{"formula": "ZnSe", "sg": "P4/nmm", "xc": "PBEsol+D3(BJ)-ATM", "volume [Å³ per atom]": 20.2, "expt.": "ZnSe (F-43m): volume 22.55 Å³/atom (diffraction)"}
{"formula": "ordered AlP₀.₇₅As₀.₂₅", "sg": "R3m", "xc": "DFT-PBE", "volume [Å³ per atom]": 21.5}